{"compound": "Na3LaBi2", "space_group": "P-3m1", "method": "r²SCAN", "mean atomic volume [Å³ per atom]": 29.8}
{"compound": "Li4NBr", "space_group": "R-3m", "method": "r2SCAN+rVV10", "mean atomic volume [Å³ per atom]": 13.5}
{"compound": "Cs2MnV2O6Br2", "space_group": "Cmm2", "method": "r2SCAN+U", "mean atomic volume [Å³ per atom]": 22.3}
{"compound": "BaMnRuAs2", "space_group": "P4/mmm", "method": "r²SCAN", "mean atomic volume [Å³ per atom]": 22.4}
{"compound": "Sr2PtSe", "space_group": "Fm-3m", "method": "r2SCAN+rVV10", "mean atomic volume [Å³ per atom]": 25.6}
{"compound": "lithium hydroxide", "space_group": "Ama2", "observed": "LiOH (P4/nmm): volume = 9.08 Å³/atom (diffraction)", "method": "r2SCAN+rVV10", "mean atomic volume [Å³ per atom]": 7.6}
{"compound": "ScP2", "space_group": "P21/c", "method": "r²SCAN", "mean atomic volume [Å³ per atom]": 17.1}
{"compound": "Cs3As7", "space_group": "P-1", "system": "no spin", "observed": "Cs3As7 (Pbca): volume = 36.98 Å³/atom (diffraction)", "method": "r2SCAN+rVV10", "mean atomic volume [Å³ per atom]": 36.7}